First-principles data

- tetradymite-type Sb2SeTe2 in R-3m, -3% isotropic strain within the (11-20) plane: vdW-DF-cx volume 29.7 Å³/atom [expt.: unstrained Sb2SeTe2 (R-3m): volume = 30.32 Å³/atom (302 K, diffraction)]
- Rb3K3Cd6AsP5 in P31m: HSE06 electron effective mass 0.09 m_e